First-principles data

At the PBEsol level, dicobalt phosphide (Co2P) (space group Fm-3m, #225) shows a phonon-limited resistivity at 300 K of 4.8 μΩ cm.
According to r²SCAN, H1 Pd1 Sr1 (space group P4/mmm, #123) has a phonon-limited resistivity at 300 K of 11.0 μΩ cm.
At the r²SCAN level, Ac1 Si3 (space group P63/mmc, #194) shows a phonon-limited resistivity at 300 K of 23.9 μΩ cm.
According to PBEsol, YBe2Al2 (space group I4/mmm) has a phonon-limited resistivity at 300 K of 9.7 μΩ cm.
According to PBEsol, Ba1 Co1 Ge2 Ir1 (space group I-4m2, #119) has a phonon-limited resistivity at 300 K of 24.0 μΩ cm.
At the PBEsol level, rhenium(V) oxide (Re2O5) (space group Cmmm, #65) shows a phonon-limited resistivity at 300 K of 7.7 μΩ cm.
According to PBEsol, Cd2 Cs1 Hg2 Y1 (space group P-3m1, #164) has a phonon-limited resistivity at 300 K of 68.6 μΩ cm.
At the r²SCAN level, A15 Nb3Ir shows a phonon-limited resistivity at 300 K of 30.1 μΩ cm.
At the PBEsol level, MgOsSi (space group P4/nmm) shows a phonon-limited resistivity at 300 K of 22.9 μΩ cm.
At the r²SCAN level, Al2 Li1 Pd1 (space group Fm-3m, #225) shows a phonon-limited resistivity at 300 K of 5.8 μΩ cm.
According to PBEsol, shandite-type Ni3In2S2 has a phonon-limited resistivity at 300 K of 31.3 μΩ cm.
According to PBEsol, Ni1 P2 W1 (space group P63/mmc, #194) has a phonon-limited resistivity at 300 K of 21.3 μΩ cm.
According to PBEsol, Cu1 Pt1 (space group P63/mmc, #194) has a phonon-limited resistivity at 300 K of 3.9 μΩ cm.
According to PBEsol, Na2Tl (space group Cmcm) has a phonon-limited resistivity at 300 K of 35.0 μΩ cm.
At the r²SCAN level, Be1 Ce1 Ni1 (space group P-62m, #189) shows a phonon-limited resistivity at 300 K of 66.1 μΩ cm.
At the PBEsol level, Mg2 Rh1 (space group I4/mmm, #139) shows a phonon-limited resistivity at 300 K of 6.4 μΩ cm.
At the r²SCAN level, Zr2InH2 (space group I4/mmm) shows a phonon-limited resistivity at 300 K of 49.3 μΩ cm.
At the r²SCAN level, PtCd4 (space group Im-3m) shows a phonon-limited resistivity at 300 K of 26.4 μΩ cm.
At the PBEsol level, D022 TaNi3 (space group I4/mmm, #139) shows a phonon-limited resistivity at 300 K of 9.6 μΩ cm.
At the r²SCAN level, LaZn2P2 (space group P-3m1) shows a phonon-limited resistivity at 300 K of 49.5 μΩ cm.
According to PBEsol, B20 PtAl has a phonon-limited resistivity at 300 K of 24.8 μΩ cm. In the lab, it shows a resistivity of 51 μΩ cm (cubic chiral B20 (FeSi type), single crystal, 300 K, electrical transport).
According to r²SCAN, ThPa3Co4Sn4 (space group I-42m) has a phonon-limited resistivity at 300 K of 189.7 μΩ cm.
According to PBEsol, FeSi-type ZrSb has a phonon-limited resistivity at 300 K of 20.1 μΩ cm.
At the r²SCAN level, Heusler ScPd2Sn (space group Fm-3m, #225) shows a phonon-limited resistivity at 300 K of 47.5 μΩ cm. Experimentally, it has a resistivity of 86.38 μΩ cm (polycrystal, 300 K, ac van der Pauw four-probe).
According to PBEsol, Al2 Pt2 Si1 Zn1 (space group P-4m2, #115) has a phonon-limited resistivity at 300 K of 14.2 μΩ cm.
At the PBEsol level, YPd5P (space group P4/mmm) shows a phonon-limited resistivity at 300 K of 24.1 μΩ cm.
According to PBEsol, H1 K3 (space group P-3m1, #164) has a phonon-limited resistivity at 300 K of 11.2 μΩ cm.
At the PBEsol level, Al2 Ga1 Pt2 (space group P-3m1, #164) shows a phonon-limited resistivity at 300 K of 7.9 μΩ cm.
According to PBEsol, ThRh3B (space group Pm-3m) has a phonon-limited resistivity at 300 K of 11.6 μΩ cm.
At the r²SCAN level, Pt1 Tl1 (space group P63/mmc, #194) shows a phonon-limited resistivity at 300 K of 6.6 μΩ cm.
According to r²SCAN, Mg2 Pd1 Pt4 Zn3 (space group Pmmm, #47) has a phonon-limited resistivity at 300 K of 4.0 μΩ cm.
At the PBEsol level, Be3 Cu1 Pt1 Zn1 (space group R3m, #160) shows a phonon-limited resistivity at 300 K of 12.5 μΩ cm.